Crystal & Symmetry & System & experiment & Functional & E_f [eV atom⁻¹] \\
\hline
orthorhombic V-Co-Pt compound V3Co2Pt2 & Cmmm, #65 & - & - & r2SCAN meta-GGA & -0.31 \\
B2 ErMg & - & - & - & r2SCAN meta-GGA & -0.07 \\
monoclinic La-Zn-Al compound La2ZnAl2 & C2/m, #12 & - & - & r2SCAN meta-GGA & -0.45 \\
full-Heusler Ru2VSi & - & - & - & r²SCAN0 & -1.06 \\
monoclinic lithium cerium bismuth selenide (Li2CeBiSe4) & P2/m, #10 & - & - & r2SCAN meta-GGA & -1.37 \\
cubic Ti-Co-Sn compound TiCoSn & F-43m, #216 & - & - & r²SCAN0 & -0.26 \\
CaV4O10 & Pmm2 & - & - & r2SCAN meta-GGA & -2.71 \\
monoclinic Ba4Mn2S4I5 & C2, #5 & - & - & r²SCAN+rVV10 & -1.84 \\
monoclinic cesium rubidium neptunium oxide (Cs2RbNp2O7) & P21, #4 & - & - & r2SCAN meta-GGA & -2.80 \\
cuprostibite (Cu2Sb) & - & - & formation enthalpy -11.7 kJ/mol, or -0.0404 eV/atom (298 K) & optB86b-vdW & 0.03 \\
tetragonal barium magnesium antimonide (BaMgSb2) & P4/nmm, #129 & - & - & r²SCAN+rVV10 & -0.93 \\
monoclinic Ca6SiN2 & C2/m, #12 & - & - & r²SCAN+rVV10 & -0.72 \\
triclinic Sc-Mn-Zn compound Sc4MnZn & P-1, #2 & - & - & r2SCAN meta-GGA & -0.12 \\
BaCo0.75Mg0.25F4 & Cc & random alloy & - & r²SCAN+U & -3.48 \\
triclinic silver iron oxide (AgFeO4) & P-1, #2 & - & - & r²SCAN+U & -0.62 \\
monoclinic magnesium cobalt iron oxide (MgCo3FeO8) & C2/m, #12 & - & - & r²SCAN+U & -1.42 \\
monoclinic NaCu2(SeO4)2(OH)2 & C2/m, #12 & - & - & r2SCAN meta-GGA & -0.90 \\
V2AlC MAX phase & - & - & formation enthalpy -188 kJ/mol, or -0.488 eV per atom (at 298 K, from a reaction's equilibrium temperature) & PBE0 & -0.63 \\
triclinic C13H5Cl4N2S & P-1, #2 & - & - & r²SCAN+rVV10 & 0.04 \\
orthorhombic V2O5 & Pmmn, #59 & - & formation enthalpy -1600 kJ/mol (298 K) & r²SCAN0 & -2.46 \\
tetragonal calcium nickel nitride (CaNiN) & P4/mmm, #123 & - & - & r2SCAN meta-GGA & -0.74 \\
rock-salt VN & Fm-3m, #225 & - & formation enthalpy -217 kJ/mol (cubic) & r²SCAN0 & -1.62 \\